{"compound": "AlMoO3", "space_group": "P63/mmc, no. 194", "method": "r²SCAN+U", "bulk modulus [GPa]": 217}
{"compound": "Ru2ZnB", "space_group": "P-6m2", "system": "spin-orbit: if heavy", "method": "DFT (r2SCAN)", "resistivity at 300 K of a square wire 8 nm wide in r2SCAN, with any correction for spin-orbit coupling [μΩ cm]": 17.8}
{"compound": "titanium digermanide", "space_group": "P6222, no. 180", "system": "spin-orbit: if heavy", "method": "isotropic Eliashberg theory in r²SCAN", "superconducting temperature by isotropic Eliashberg theory [K]": 0.3}
{"compound": "ordered IrGa0.75Al0.25(103) surface", "space_group": "P4/mmm, no. 123", "method": "DFT (r2SCAN)", "surface energy [J/m²]": 1.48}
{"compound": "monoclinic zinc tungstate", "experimental value": "bulk modulus 145 GPa (wolframite, powder, high-pressure x-ray diffraction)", "method": "DFT (r2SCAN)", "bulk modulus [GPa]": 161}
{"compound": "TiMnCo4Ge2", "space_group": "I41/amd, no. 141", "experimental value": "Co2Mn0.5Ti0.5Ge (alloy, Fm-3m): saturation moment per atom 0.85 μB (low temperature compared to Tc, SQUID magnetometry)", "method": "DFT (r2SCAN)", "net moment [μB per atom]": 0.88}
{"compound": "MgZr2H6", "space_group": "P-3m1, no. 164", "method": "DFT-PBEsol", "resistivity at 300 K [μΩ cm]": 28.7}
{"compound": "Te3Se4", "space_group": "R-3m, no. 166", "method": "r²SCAN+rVV10, from the Fermi surface", "mean plasma frequency [eV]": 9.19}
{"compound": "Li2Ti5Mo3O20", "space_group": "Pnc2, no. 30", "method": "r²SCANh, of the electrons alone, at long wavelengths", "refractive index": 2.426, "birefringence": 0.154}
{"compound": "strontium ferrate(VI)", "space_group": "I41/a, no. 88", "method": "DFT (r2SCAN)", "shear modulus [GPa]": 28, "Young's modulus [GPa]": 74}
{"compound": "Rb3NbO4", "space_group": "Pnma, no. 62", "system": "no spin", "method": "r²SCAN+U", "shear modulus [GPa]": 8.4, "Young's modulus [GPa]": 22.8}
{"compound": "Fe2Co(001) surface", "space_group": "I4/mmm, no. 139", "method": "DFT (r2SCAN)", "surface energy [J/m²]": 2.85}